DFT results

Formula & Symmetry & Theory & Remark & top zone-centre optical mode [cm-1] & expt. \\
\hline
hexagonal close-packed zinc & - & r2SCAN+D3 & without LO-TO splitting & 169 & highest zone-centre phonon 4.57 THz (hcp, 80 K, Γ3+ mode) \\
wolframite-type magnesium tungstate & - & B3LYP & without LO-TO splitting & 919 & highest zone-centre phonon 917 cm⁻¹ (Raman spectroscopy) \\
titanium trisulfide & P2_1/m & DFT-PBEsol & without LO-TO splitting & 537 & highest zone-centre phonon 559 cm⁻¹ (Ag diatomic S-S stretch, Raman) \\
rock-salt SnTe & Fm-3m & revPBE & negative for an imaginary frequency, so the structure is unstable in this method; without LO-TO splitting & -55 & zone-centre TO phonon 3.2 meV (rock salt, 4 K) \\
rhombohedral chromium tribromide & - & DFT-HSE06 & without LO-TO splitting & 312 & highest zone-centre phonon 278 cm⁻¹ (rhombohedral BiI3 type, single crystal, Raman spectroscopy) \\
sodium iridate & C2/m & vdW-DF3-opt2 & without LO-TO splitting & 530 & - \\
Ba3V2O8 & R-3m & vdW-DF2 & without LO-TO splitting & 815 & - \\
Nb2CAs MAX phase & - & r2SCAN-L & without LO-TO splitting & 588 & - \\
NaCl-type barium selenide & - & HSEsol & without LO-TO splitting & 110 & highest zone-centre phonon 100 cm⁻¹ (infrared reflection TO mode) \\
scheelite-type strontium molybdate & - & DFT-PBEsol & without LO-TO splitting & 887 & highest zone-centre phonon 886 cm⁻¹ (powder, FT-Raman) \\
potassium chromate & Pnma & DFT-PBEsol & without LO-TO splitting & 958 & - \\
perovskite KMgF3 & Pm-3m & PET-MAD, harmonic, on a structure that the potential relaxed and DFT didn't & without LO-TO splitting & 484 & highest zone-centre phonon 456.7 cm⁻¹ (single crystal, infrared reflectivity at room temperature) \\
zinc-blende GaN & F-43m & PET-OMAD, harmonic, on a structure that the potential relaxed and DFT didn't & without LO-TO splitting & 531 & highest zone-centre phonon 552 cm⁻¹ \\
Cu2CoSnS4 & I-42m & PBE+U & without LO-TO splitting & 325 & - \\
orthorhombic terbium manganite & - & PBE+D3 & without LO-TO splitting & 627 & highest zone-centre phonon 612.2 cm⁻¹ (powder, polarized micro-Raman at room temperature) \\
lithium nickel phosphate & Pnma & DFT-HSE06 & without LO-TO splitting & 1159 & - \\